Computed values

At the HSE06 level, AgAl3Te5 (P-4) shows a computed band gap of 1.47 eV.
At the HSE06 level, monoclinic Pb2ScNbO6 (Cm) shows a computed band gap of 3.74 eV. In experiments on Pb2ScNbO6 (alloy, Pm-3m), the band gap is 3.2 eV (optical absorption edge).
According to HSE06, orthorhombic SrIn2S4 (Cmcm) has a computed band gap of 1.77 eV.
At the HSE06 level, KAuBr4 (P21/c) shows a computed band gap of 2.37 eV.
At the r²SCAN level, Sr3CaB8O16 (P2) shows a computed band gap of 5.65 eV.
According to TASK, monoclinic Li2RaZn2O4 (C2/m) has a computed band gap of 3.74 eV.
At the r²SCAN+rVV10 level, H2TeO4 (P21) shows a computed band gap of 2.82 eV.
At the DD-r²SCANH with spin-orbit coupling level, rhombohedral ordered Mg0.5Hg0.5O (R-3m) shows a computed band gap of 3.79 eV.
According to PBE0, simmonsite Na2LiAlF6 has a computed band gap of 10.55 eV.
According to HSE06, orthorhombic LaAsTe (Pnma) has a computed band gap of 0.43 eV.
At the r²SCAN level, monoclinic KMnS2 (C2/c) shows a computed band gap of 0.71 eV.
At the HSE06 level, Li6CCl2 (Immm) shows a computed band gap of 1.36 eV.
At the HSE06 level, BiCdO2Br (P21/m) shows a computed band gap of 3.57 eV. Measurements on BiCdO2Br (alloy, I4/mmm) find a band gap of 2.76 eV (nanostructure, diffuse reflectance).
At the HSE06 level, tetragonal RaBa2WO6 (I4/m) shows a computed band gap of 4.09 eV.
At the HSE06 level, rhombohedral NaNdS2 (R-3m) (remark: 4f levels left out) shows a computed band gap of 2.94 eV.
According to r²SCANh, tetragonal CaCdO2 (I4_1/amd) has a computed band gap of 2.49 eV. Experimentally, Cd0.5Ca0.5O (alloy, Fm-3m) has an optical gap of 2.83 eV.
At the HSE06 level, monoclinic AgAuP3 (C2/m) shows a computed band gap of 0.59 eV.
According to HSE06, orthorhombic Tl2CaO4 (Cmcm) has a computed band gap of 1.03 eV.
According to r²SCAN+rVV10, triclinic HgAu2S4 (P-1) has a computed band gap of 0.00 eV.
According to HSE06, orthorhombic PON (Ima2) has a computed band gap of 6.88 eV.
According to HSE06, K3BP2 (C2/c) has a computed band gap of 2.44 eV.
According to r²SCAN, NaHgSb (P63/mmc) has a computed band gap of 0.00 eV.
According to HSE06, trigonal NaPt2Se3 (P-3m1) has a computed band gap of 1.32 eV.
According to r²SCAN+U, tetragonal Ba7Fe2O10 (I4/mmm) has a computed band gap of 1.96 eV.